We ran LDA on Sn4ZrS10 in P-3m1 and found that its calculated minimum direct energy gap is 1.392 eV. When Pb3Si3N8 in P-6 is calculated with PBEsol+D3, the calculated minimum direct energy gap is 0.310 eV. When MgCd4Zn3S8 in P3m1 is calculated with DD-r2SCANH, the calculated minimum direct energy gap is 2.799 eV. When SnSc2Te4 in I-4m2 is calculated with HSEsol, the calculated minimum direct energy gap is 0.994 eV. When K2LaSbTe3S in Pm is calculated with HSE06, the calculated minimum direct energy gap is 2.186 eV and the directionally averaged hole effective mass (harmonic mean) is 0.942 m_e. We ran MGGAC on LaInSe2 in R3m and found that its calculated minimum direct energy gap is 2.251 eV. We ran r2SCAN on BaScAgTe3 in Cmcm and found that its calculated minimum direct energy gap is 0.910 eV. When C10HgMn2O10 in P-1 (+4.5% biaxial strain in the (010) plane, other dimensions held) is calculated with r2SCAN, the calculated minimum direct energy gap is 3.090 eV. When ordered In0.6Sc0.4N in C2/m (+3% [001] uniaxial strain) is calculated with PBEsol, the calculated minimum direct energy gap is 1.494 eV. When C8H6N2O2S4 in P-1 is calculated with HSE06+D3(BJ), the calculated minimum direct energy gap is 1.906 eV and the directionally averaged hole effective mass (harmonic mean) is 0.767 m_e. We ran HSE06 on barium sulfide in P63/mmc (+2.25% shear deformation between [0001] and [11-20]) and found that its calculated minimum direct energy gap is 3.161 eV, its ΔE vs. the undeformed cell is 1.197 meV/atom and its shear stress component is 0.527 GPa. Experimentally, unstrained BaS (phase not stated) has a smallest direct gap of 3.94 eV (2 K, at X). We ran LDA on powellite (calcium molybdate) (+6.75% shear deformation between [110] and [001]) and found that its calculated minimum direct energy gap is 3.498 eV. Measurements on unstrained CaMoO4 (I41/a) find a band gap of 4.76 eV (single crystal, optical absorption edge). We ran HSE06 on In2F3 in C2/m and found that its calculated minimum direct energy gap is 2.872 eV. We ran HSE06 on Mg2PbZnS4 in P3m1 and found that its calculated minimum direct energy gap is 2.341 eV and its directionally averaged hole effective mass (harmonic mean) is 1.650 m_e. We ran HSE06 on BiAlF6 in R-3 and found that its calculated minimum direct energy gap is 7.090 eV and its median ħω of optical transitions is 11.10 eV. We ran mTASK on Cd6S2SeTe3 in Cm and found that its calculated minimum direct energy gap is 1.865 eV.